1. Rb2SiF6 in Fm-3m, Cl substituting for F, 1 in 24: r²SCAN (remark: doubtful) cell parameter a 8.479 Å, mean nearest-neighbor distance d$_{NN}$ of the dopant site 2.252 Å
2. CrFeSeTe (11$\bar{2}$0) surface in P3m1, no. 156, 3.9-Å-thick slab: GGA-PBEsol computed band-gap energy 0.00 eV
3. Li2BaCaH6 in Fm-3m: DFT-LDA bulk modulus B 50 GPa
4. γ-Ge3N4 in Fd-3m: revPBE+D3 (remark: doubtful: it includes the strain energy of another functional's geometry) enthalpy of formation 0.07 eV/atom [observed: Ge3N4 (phase not stated): formation enthalpy -15.7 kcal/mol (298 K)]
5. TaNO in C2/m: HSE06@PBE computed smallest direct gap 3.753 eV [observed: smallest direct gap 2.59 eV (powder, optical)]
6. hafnium titanate in P2$_{1}$/m, no. 11: GGA-PBE (remark: doubtful: it includes the strain energy of another functional's geometry) enthalpy of formation -3.16 eV/atom [observed: HfTiO4 (orthorhombic alpha-PbO2 type, disordered, Pbcn): formation enthalpy -2034 kJ/mol (powder, 298 K, oxide-melt solution calorimetry with tabulated oxide enthalpies)]
7. wurtzite ZnTe in P63mc, (10-10) surface, 15.1 Å film: PW91 CBM depth below vacuum 3.82 eV [observed: ZnTe (F-43m): electron affinity 3.5 eV (approximate value)]
8. Si6Ge5Sn in P3m1, B substituting for Si (site 3 of 6), 1 in 18: GGA-PBEsol cell parameter a 3.923 Å, c 19.47 Å, mean dopant-site bond length (CN = 4) 2.120 Å, atomic volume change ΔΩ/Ω$_{0}$ -2.353 %
9. GePd$_{2}$Si in Pmn2$_{1}$, no. 31: r²SCAN density of states within about 0.4 eV of the Fermi energy 0.273 states/eV per atom
10. PdPtS$_{2}$Se$_{2}$ in Pc, no. 7, two-dimensional crystal, 1L nanosheet: HSE06@PBE CBM depth below vacuum 4.25 eV
11. zinc-blende scandium(III) nitride (110) surface in F$\bar{4}$3m, no. 216, 5.1-Å-thick slab: r²SCAN surface energy 1.75 J/m2
12. I$_{4}$MgZn in P2/m, no. 10, two-dimensional crystal, 1L nanosheet: rev-vdW-DF2 enthalpy of formation -1.01 eV/atom
13. C$_{2}$SiTa (11$\bar{2}$0) surface in P6$_{3}$mc, no. 186, 8.0-Å-thick slab: GGA-PBE density of states within about 0.2 eV of the Fermi energy 0.319 states/eV per atom
14. LaNi$_{2}$Si in R$\bar{3}$m, no. 166: r²SCAN enthalpy of formation -0.67 eV/atom
15. GeSi$_{3}$W$_{2}$ in Amm2, no. 38, neutral point defect $\mathrm{V_{W}}$ (next to 2 Ge and 8 Si), periodic cell with 36 atoms: GGA-PBE mean outward NN displacement Δr around the defect -0.055 Å, maximum host-atom displacement Δr$_{max}$ 0.169 Å
16. ordered Ga₀.₅Al₀.₅Bi in P3m1: SevenNet-l3i5 (machine-learned potential) atomic volume 33.5 Å^3/atom